First-principles data

At the PBE level, GeSiN2O [Cm] shows a formation energy of -1.0 eV per atom.

According to LDA, BaCdPF [P4/nmm] (+4.5% biaxial (001) strain at constant perpendicular cell length) has an energy relative to the unstrained cell of 34.94 meV/atom and a mean in-plane stress, positive in tension of 5.570 GPa.

At the PBE level, TaNb2P3 (tantalum niobium phosphide) [Cm] shows a volume of 16 Å³ per atom.

At the PBEsol level, intermetallic InTlBi2 [P3m1] shows a volume of 39 Å³ per atom.

At the r2SCAN level, ordered AlAs0.5Sb0.5 [R3m] shows a mean electron effective mass of 0.13 electron masses.

At the MACE-MPA-0+D3(BJ) (machine-learned potential) level, In2AlN3 (indium aluminum nitride) [P3m1] ((0001) plane strained biaxially by +1%) shows an energy relative to the unstrained cell of 2.053 meV/atom and a mean in-plane stress, positive in tension of 2.337 GPa.

At the PET-OMat-S (machine-learned potential) level, WTaAl10 [P312] shows a shear modulus (Hill average) of 89.75 GPa, a Young's modulus (Hill average) of 212.4 GPa, an elastic constant C11 of 211.2 GPa, an elastic constant C12 of 46.12 GPa, an elastic constant C13 of 64.56 GPa and an elastic constant C33 of 238.5 GPa.

At the LAK level, Pb2HfTiO6 (lead hafnium titanium oxide) [R3m] shows a volume of 14 Å³ per atom.

According to r2SCAN, HfVSi4 (hafnium vanadium silicide) [Amm2] (at p = 5 GPa) has a density of states within about 0.2 eV of the Fermi level of 0.528 states/eV per atom.

At the PBE level, ordered Ge0.1Si0.9 [I-4] (with the lattice vectors of SnSi9) shows a lowest optical phonon at the zone centre (negative if imaginary) of 149.2 cm⁻¹, a mean electronic relative permittivity of 13.73 and a long-wavelength refractive index (mean over directions) of 3.705.

At the vdW-DF-C09 level, ordered Sn0.2Si0.8C [P3m1] shows a mean electron effective mass of 0.33 electron masses.

According to r2SCAN, Co [Fm-3m] has an elastic constant C12 of 169.9 GPa, an elastic constant C44 of 160.2 GPa, a largest spin moment on one atom of 1.910 μB, a Poisson's ratio (Hill average) of 0.284, a longitudinal speed of sound in a polycrystal of 6.193 km/s and a transverse speed of sound in a polycrystal of 3.402 km/s. Measurements on Co (Fm-3m) find a C12 of 160 GPa (298 K), a C44 of 92 GPa (298 K) and a Poisson's ratio of 0.337 (β (fcc), 298 K). Measurements on Co (P63/mmc) find a longitudinal speed of sound of 5.73 km/s (polycrystal). Measurements on Co (cubic close-packed (fcc), nanocrystalline, Fm-3m) find an ordered moment of 1.8 μB (film, 21.6 nm, for Co, 300 K, SQUID magnetometry). Measurements on Co (hcp, P63/mmc) find a transverse speed of sound of 3037 m/s (polycrystal).

According to HSE06@PBE, ordered AlP0.25As0.75 [Pmm2] ((001) plane strained biaxially by +1%) has a computed smallest direct gap of 1.996 eV.

At the LDA level, AlSb (aluminium antimonide) (at p = 3 GPa) (remark: without LO-TO splitting) shows a highest zone-center phonon frequency of 340 cm⁻¹. When AlSb (F-43m) at ambient pressure is measured, the highest zone-centre phonon is 319 cm⁻¹ (infrared reststrahlen reflectivity).

At the LDA level, ZrCoN2 (zirconium cobalt nitride) [R-3m] (remark: not the ground state) shows a net magnetic moment of 0.2 μB per atom.

According to SevenNet-0+D3(BJ) (machine-learned potential), ordered Hf0.75Zr0.25S2 [P-42m] has a volume of 20 Å³ per atom.

At the PW91 level, perovskite SrVO3 (ferromagnetic) (remark: doubtful: it includes the strain energy of another functional's geometry) shows a formation energy of -2.8 eV per atom.

At the PBEsol level, ordered ZnS0.5Se0.5 [P3m1] ((0001) plane strained biaxially by +1.2%) shows a static dielectric constant of 10.

At the RPBE level, AlBN2 [P3m1] shows a lowest optical phonon at the zone centre (negative if imaginary) of 306.8 cm⁻¹.

According to PBEsol, AlGa2P3 [I-4m2] (+1% biaxial strain in the (001) plane) has a lowest optical phonon at the zone centre (negative if imaginary) of 98.12 cm⁻¹, a mean electronic relative permittivity of 9.889 and a long-wavelength refractive index (mean over directions) of 3.145.

At the PET-OMat-S (machine-learned potential) level, intermetallic Fe3In2 [R-3m] (remark: without LO-TO splitting) shows a highest zone-center phonon frequency of 248 cm⁻¹.

At the PW91 level, AgMgAuSn [F-43m] shows a density of states within about 0.2 eV of the Fermi level of 0.337 states/eV per atom and a mean Fermi velocity of 8.841 10⁵ m/s.

At the r2SCAN level, LaYO3 (lanthanum yttriate) [P3m1] ((0001) plane strained biaxially by -1.2%) shows a computed band gap of 4.6 eV.

According to GFN1-xTB (tight binding), ZrSi5N8 [I-4] has a volume of 11 Å³ per atom.

At the PBEsol level, wurtzite Si0.5Ge0.5 [P6_3mc] (remark: doubtful: it includes the strain energy of another functional's geometry) shows a formation energy of 0.0 eV per atom.

At the MACE-MPA-0 (machine-learned potential) level, Cd2SeTe [R3m] shows a shear modulus (Hill average) of 12.93 GPa, a Young's modulus (Hill average) of 34.68 GPa, an elastic constant C11 of 58.37 GPa, an elastic constant C12 of 27.51 GPa, an elastic constant C13 of 23.03 GPa and an elastic constant C33 of 63.34 GPa.

According to PET-OMat-S (machine-learned potential), L12 Ni3Pd [Pm-3m] (remark: without LO-TO splitting) has a highest zone-center phonon frequency of 264 cm⁻¹.

At the PBE+U level, Fe3NiO6 [Pc] shows a lattice constant a of 5.446 Å, a lattice constant b of 5.033 Å, a lattice constant c of 7.569 Å and a β of the conventional cell of 96.00 °.

At the LDA level, ZrNbB4 (zirconium niobium boride) [P6/mmm] (with the lattice vectors of TiNbB4) shows a density of states within about 0.2 eV of the Fermi level of 0.194 states/eV per atom.

At the PET-OMat-S (machine-learned potential) level, intermetallic MnFe2Co [P2/m] ((001) plane strained biaxially by +2%) shows a volume of 12 Å³ per atom.

According to r2SCAN, Zn3PAs [Cmme] has a volume of 19 Å³ per atom.

According to PET-OMat-S (machine-learned potential), NbCl5 (niobium(V) chloride) [Cmcm] (remark: doubtful: it includes the strain energy of another functional's geometry) has an energy relative to the I4/m structure of 324.1 meV/atom.